- ordered MoS0.5SeTe0.5 in P3m1: HISS+SOC computed band gap 0.00 eV
- BaIrGe2 in R-3m: DFT-HSE06 electronic density of states near the Fermi level (within about 0.2 eV) 0.535 states/eV per atom, ⟨v_F⟩ 4.987 10⁵ m/s, Hill shear modulus 34.31 GPa, Hill-averaged Young's modulus 90.64 GPa, elastic constant C11 165.8 GPa, elastic constant C12 85.61 GPa
- BaLaCuSe3 in Cmcm: PBEsol0 computed band gap 2.56 eV
- Hf2MoCu in Fm-3m, on the lattice of Hf2MoPd: DFT-r2SCAN avg. NN distance r_NN 2.847 angstrom, mean distance between the copper site and the 8 closest atoms 2.847 angstrom
- ordered Sn0.375Si0.125Ge0.5 in Cm, at 1.5 GPa: DFT-HSE06 computed band gap 0.00 eV
- MgZn4Te4S in I-4: DFT-PBEsol lowest optical-branch frequency at the BZ center (negative for an imaginary mode) 60.85 cm^-1, orientationally averaged electronic relative permittivity ε_r,∞ 7.912, long-wavelength refractive index n_∞ averaged over polarisation directions 2.813
- ordered Ba0.25Sr0.75NiSi in I4mm: DFT-HSE06 atomic volume 24.5 Å³ per atom
- SrMgZnAl2 in Imm2: DFT-PBEsol electrical resistivity at 300 K 12.1 μΩ·cm
- Zr4ZnSnC2 in P-6m2: DFT-PBEsol electrical resistivity at 300 K 56.3 μΩ·cm
- Sc2GeSb2Te7 in P-3m1: DFT (LDA) elastic constant C33 50.60 GPa, elastic constant C44 17.37 GPa, VRH Poisson's ratio 0.256
- dihafnium sulfide (Hf2S) in P6_3/mmc, +2.4% uniaxial strain along [11-20]: AM05 lowest optical-branch frequency at the BZ center (negative for an imaginary mode) 75.64 cm^-1
- Sr2P in R-3m: HISS computed band gap 0.00 eV
- AgAlSe2 in P-4m2, +1.2% biaxial strain in the (001) plane: DFT-PBEsol atomic volume 24.2 Å³ per atom; vs observed: unstrained AgAlSe2 (I-42d): volume 23.83 Å³/atom (diffraction)
- KCaClBr2 in Cmcm: r2SCAN+D3(BJ) atomic volume 29.9 Å³ per atom
- Li4OBr2 in I4/mmm, +0.75% uniaxial strain along [110]: LAK total energy per atom referenced to zero strain 0.158 meV per atom, applied uniaxial stress (σ > 0 for tension) 0.460 GPa
- Au3NbTe4 in P-43m, -3% biaxial strain in the (110) plane, other dimensions held: DFT-PBEsol computed direct band gap 1.146 eV
- TiNiCuAl in F-43m: DFT-r2SCAN unit cell dimension a 5.909 angstrom, crystal density 6.346 g cm⁻³, avg. NN distance r_NN 2.559 angstrom, d_min(Cu–first shell) 2.559 angstrom, longest Cu bond length in the first coordination shell 2.559 angstrom
- ordered PbGe0.25Sn0.75 in Cmm2, +3.6% uniaxial strain along [001], other dimensions held: DFT (LDA) electronic density of states near the Fermi level (within about 0.2 eV) 0.209 states/eV per atom, total energy per atom referenced to zero strain 7.297 meV per atom, applied uniaxial stress (σ > 0 for tension) 1.777 GPa
- CaSn2S3 in P-3m1: PET-MAD-S 1.6 (machine-learned potential) lowest optical-branch frequency at the BZ center (negative for an imaginary mode) 28.10 cm^-1
- Ta2Nb in I4/mmm: DFT-PBEsol (remark: without LO-TO splitting) maximum zone-center phonon frequency (no LO-TO splitting) 183 cm^-1
- Pd2CuZn6 in P-62m: DFT-PBEsol electronic density of states near the Fermi level (within about 0.2 eV) 0.254 states/eV per atom
- Ti2Os in P-3m1: DFT-HSE06 v_t (polycrystal) 3.050 km/s, elastic-constant Debye temperature T_D 409.9 K
- TiCrSn2O8 in Immm: PET-OMat-S (machine-learned potential) maximum zone-centre vibrational frequency of the computational cell 748.0 cm^-1
- GaAl2P3 in P3m1, -0.8% uniaxial strain along [0001]: DFT-PBEsol atomic volume 20.2 Å³ per atom
- monoclinic aluminum orthoniobate in C2/m: DFT (LDA) (remark: doubtful: it includes the strain energy of another functional's geometry) ΔH_f -3.25 eV per atom
- ordered NbW0.5Mo0.5 in Pmmm: DFT-HSE06 electronic density of states near the Fermi level (within about 0.2 eV) 0.548 states/eV per atom, ⟨v_F⟩ 8.275 10⁵ m/s
- L21 TaRu2Al: MACE-MPA-0 (machine-learned potential) (remark: without LO-TO splitting) maximum zone-center phonon frequency (no LO-TO splitting) 313 cm^-1
- ordered MgSn0.75Ge0.25P2 in P1: DFT-PBEsol bulk modulus B_0 62 GPa
- CuAl2AsSe2 in I-4m2: DFT-PBEsol elastic-constant Debye temperature T_D 318.3 K
- NaTbO2 in I4_1/amd: DFT-PBEsol largest on-site spin moment 5.800 μB
- NaICl2 in P63/mmc: DFT-PBEsol harmonic mean of the directional hole effective masses 1.238 m_e, elastic constant C11 16.27 GPa, elastic constant C12 7.84 GPa, elastic constant C13 13.89 GPa, elastic constant C33 56.51 GPa
- B12AsP in R3m: DFT-r2SCAN harmonic mean of the directional hole effective masses 0.593 m_e, maximum zone-centre vibrational frequency of the computational cell 1042 cm^-1, ΔE_mix vs. R-3m B6P and R-3m B6As 4.285 meV per atom